Calculated properties

Compound & Symmetry & System & Theory & Result & experiment \\
\hline
Rb₆OBr₄ & R3̄c & - & r2SCAN meta-GGA & unit cell dimension a 13.08 Å; c 16.61 Å; theoretical density 3.436 g/cm³; avg. NN distance rNN 3.006 Å & a = 13.078, c = 16.466 Å (diffraction) \\
Nd₅Pr₃Ni₂Cd₂ & F4̄3m & - & DFT (PBE) & unit cell dimension a 13.98 Å & - \\
ordered CdSe₀.₅Te₀.₅ & P3m1 & - & DFT (PBE) & unit cell dimension a 4.536 Å; c 7.425 Å; theoretical density 5.414 g/cm³; avg. NN distance rNN 2.736 Å & - \\
SnSe2 & - & sheet & DFT-LDA & hole effective mass (harmonic mean over directions) 0.332 m_e & - \\